Calculated properties

According to PBEsol, Ag4AuCuSn6 in R-3 has a formation enthalpy of 0.0 eV atom⁻¹.
According to PBE, ordered Sn$_{0.5}$Ge$_{0.5}$S$_{1.5}$Se$_{0.5}$ in C2/m, no. 12 has a formation enthalpy of -0.3 eV atom⁻¹.
At the PET-OMat-S (machine-learned potential) level, B20 RhGe in P213 shows a formation enthalpy of -0.5 eV atom⁻¹. As measured, RhGe (Pnma) has a formation enthalpy of -110 kJ/mol (by direct synthesis calorimetry).
According to PET-OMAD-S+D3(BJ) (machine-learned potential), CdI2-type hafnium diselenide has a formation enthalpy of -1.3 eV atom⁻¹.
At the PET-OMat-S (machine-learned potential) level, an ultrathin sheet of ordered W$_{0.5}$Mo$_{0.5}$S$_{2}$ in C2/m, no. 12 (1 layer) (remark: doubtful: it includes the strain energy of another functional's geometry) shows a formation enthalpy of -0.9 eV atom⁻¹.
At the LDA level, NbMo$_{2}$WTe$_{8}$ in Pm, no. 6 (remark: doubtful: it includes the strain energy of another functional's geometry) shows a formation enthalpy of -0.3 eV atom⁻¹.
At the r2SCAN level, SnSi3CGe3 in Cm (remark: doubtful: it includes the strain energy of another functional's geometry) shows a formation enthalpy of 0.2 eV atom⁻¹.
At the MACE-MPA-0 (machine-learned potential) level, an ultrathin sheet of AlPN$_{2}$ in C2/m, no. 12 (1 layer) (remark: doubtful: it includes the strain energy of another functional's geometry) shows a formation enthalpy of -0.5 eV atom⁻¹.
According to PET-MAD-S 1.6 (machine-learned potential), CSi7 in P3m1 has a formation enthalpy of 0.2 eV atom⁻¹.
According to PET-OMat-S (machine-learned potential), HfTiGe2Si2 in F222 has a formation enthalpy of -0.4 eV atom⁻¹.
According to PET-OMAD-S (machine-learned potential), Cu3Ga in P63/mmc has a formation enthalpy of -0.1 eV atom⁻¹.
At the MACE-MPA-0 (machine-learned potential) level, Ca4HfZr3S12 in Pm shows a formation enthalpy of -1.7 eV atom⁻¹.
According to LDA, ordered Pd$_{3}$Zn$_{0.5}$Hg$_{0.5}$ in P$\bar{6}$m2, no. 187 has a formation enthalpy of -0.2 eV atom⁻¹.
At the vdW-DF-C09 level, RbAu (rubidium auride) in Pm$\bar{3}$m, no. 221 shows a formation enthalpy of -0.2 eV atom⁻¹.
According to PBEsol, scheelite-type potassium pertechnetate has a formation enthalpy of -1.8 eV atom⁻¹. As measured, KTcO4 (I41/a) has a formation enthalpy of -1035.1 kJ/mol, or -1.788 eV/atom (298 K).
At the WC level, Pt6CoIrSi8 in Cm (remark: doubtful: it includes the strain energy of another functional's geometry) shows a formation enthalpy of -0.7 eV atom⁻¹.
At the PBE level, ordered KCl$_{0.6}$Br$_{0.4}$ in C2/m, no. 12 shows a formation enthalpy of -1.9 eV atom⁻¹.
At the PBE level, orthorhombic ZnGeN2 in Pna21 (remark: doubtful: it includes the strain energy of another functional's geometry) shows a formation enthalpy of -0.3 eV atom⁻¹.
According to PET-OMat-S (machine-learned potential), SrNi$_{2}$Ge$_{2}$ in I4/mmm, no. 139 has a formation enthalpy of -0.5 eV atom⁻¹.
According to MACE-MPA-0 (machine-learned potential), ordered K$_{6}$CTe$_{0.5}$Se$_{0.5}$ in P2/m, no. 10 has a formation enthalpy of 0.2 eV atom⁻¹.
According to r2SCAN, an ultrathin sheet of As$_{2}$Se$_{2}$S (remark: doubtful: it includes the strain energy of another functional's geometry) has a formation enthalpy of -0.1 eV atom⁻¹.
At the PBE+D3(BJ) level, NdLaBr$_{4}$ in C2/m, no. 12 shows a formation enthalpy of -2.1 eV atom⁻¹.
According to PBEsol, ordered Sn$_{0.5}$Ge$_{0.25}$Si$_{0.25}$O$_{2}$ in Imm2, no. 44 has a formation enthalpy of -1.9 eV atom⁻¹.
According to PBE, InGaS3 in Cm has a formation enthalpy of -0.5 eV atom⁻¹.
According to PBEsol, ordered In$_{0.8}$Ga$_{0.2}$P$_{0.4}$As$_{0.6}$ in Imm2, no. 44 has a formation enthalpy of -0.2 eV atom⁻¹.
According to LDA, an ultrathin sheet of ordered Sb$_{2}$Se$_{1.5}$Te$_{1.5}$ has a formation enthalpy of -0.1 eV atom⁻¹.
According to LDA, Ag$_{3}$In$_{4}$Sb in Pm, no. 6 (remark: doubtful: it includes the strain energy of another functional's geometry) has a formation enthalpy of 0.0 eV atom⁻¹.
According to PBE, MgGeAsP in I2$_{1}$2$_{1}$2$_{1}$, no. 24 has a formation enthalpy of -0.3 eV atom⁻¹.
According to SevenNet-0+D3(BJ) (machine-learned potential), an ultrathin sheet of SbVC$_{2}$ in R3m, no. 160 (1 layer) has a formation enthalpy of 0.9 eV atom⁻¹.
At the PET-OMat-S (machine-learned potential) level, L10 PtPd in P4/mmm, no. 123 shows a formation enthalpy of 0.0 eV atom⁻¹.
According to PBE, ordered Sn$_{0.25}$Si$_{0.75}$ in P3m1, no. 156 has a formation enthalpy of 0.2 eV atom⁻¹.
At the PBE level, AgIr$_{3}$ in Pm$\bar{3}$m, no. 221 shows a formation enthalpy of 0.5 eV atom⁻¹.